First-principles data

- Cs3KBr4 (space group Cmmm): r²SCAN r2SCAN-calculated gap in the absence of spin-orbit effects 4.91 eV
- TiPd5Al4 (space group P4/mmm): r²SCAN formation energy -0.8 eV atom⁻¹
- Tl2Cr2VSe6 (space group C2/m): r²SCAN ρλ product along the least favorable axis 110 ×10⁻¹⁶ Ω m², spin polarization of the current 43 %
- C12H22Cl2CoN2O12 (space group P-1): r2SCAN+U+rVV10 magnetization 0.071 T
- PtTeIBr (space group P2_1/m): r2SCAN+rVV10 nearest-neighbour bond length d(Pt–Te) 2.60 angstrom, nearest-neighbour bond length d(Pt–I) 2.76 angstrom, nearest-neighbour bond length d(Te–Br) 3.01 angstrom
- Ti6TaIr5 (space group Cmmm): r²SCAN V/N 15 Å³ per atom
- Cs2C2O4 (space group P21/c): r2SCAN+SOC spin splitting ΔEVB 0.00 meV, spin-splitting parameter α of the valence band 0.00 eV Å, conduction-band spin splitting Δc 0.00 meV, coefficient α of the linear-in-k spin splitting in the conduction band 0.00 eV Å
- Cu3(CO3)2(OH)2 (space group P21/c): r²SCAN V/N 10 Å³ per atom [measured: volume 10.11 Å³/atom (diffraction)]
- Cu4FeGe2S7 (space group C2): r²SCAN electron band mass 7.20 m_e
- Sc2MgIr5B2 (space group P4/mbm): r²SCAN colour parameter L* 77, colour parameter a* -2, CIE b* 3, chroma in the CIE L*a*b* colour space 4
- La3O3Se (space group R-3): r²SCAN electric field gradient (EFG) Vzz at lanthanum nuclei 4.49 ×10²¹ V/m², (Vxx − Vyy)/Vzz at the La site 0.19, La quadrupolar coupling constant CQ (absolute value) 22.4 MHz, highest La NQR frequency 4.77 MHz, electric field gradient (EFG) Vzz at oxygen nuclei -1.11 ×10²¹ V/m², (Vxx − Vyy)/Vzz at the O site 0.39
- RhPtZnAl (space group P4mm): r²SCAN hyperbolic spectral bandwidth Δ(ħω) 0.00 eV, absorptive part ε2 of the interband dielectric function averaged from 800 to 2500 nm 33
- Li2PuAlH8 (space group P-1): r²SCAN calculated energy gap 0.0 eV
- Sc4Sb3P (space group Cmmm): r²SCAN real part of the relative permittivity at 633 nm 6.9, imaginary part of the dielectric constant at a wavelength of 633 nm 13
- Hf4NbC4 (space group I4/m): r²SCAN electric field gradient (EFG) Vzz at hafnium nuclei 13.8 ×10²¹ V/m², (Vxx − Vyy)/Vzz at the Hf site 0.11, Hf quadrupolar coupling constant CQ (absolute value) 1124 MHz, highest Hf NQR frequency 241 MHz, electric field gradient (EFG) Vzz at niobium nuclei 20.5 ×10²¹ V/m², (Vxx − Vyy)/Vzz at the Nb site 0.00
- Gd4RhIn (space group F-43m): r²SCAN magnetic moment 0.6 Bohr magnetons per atom